DFT results

Task: estimate the HSE06 result for W2CoCu (Pmm2) (on the lattice of W2CoPt).
Answer: density of states N(E) averaged over approximately EF ± 0.2 eV 0.525 states/eV per atom and average Fermi velocity 4.894 10⁵ m/s

Q: What does PBEsol give for wolframite-type gallium niobate?
A: The mean atomic volume is 11 Å^3/atom.
Experimentally, GaNbO4 (C2) has a volume of 12.59 Å³/atom (diffraction).

Q: What does HSE06 give for La2AsO2 (I4/mmm)?
A: The mean atomic volume is 21 Å^3/atom.

Task: estimate the PBEsol result for monoclinic AlKTe2 (C2) (in the unit cell of KAlSe2).
Answer: average nearest-neighbor distance 2.721 angstrom and average Te-site bond length (2 nearest neighbors) 2.568 angstrom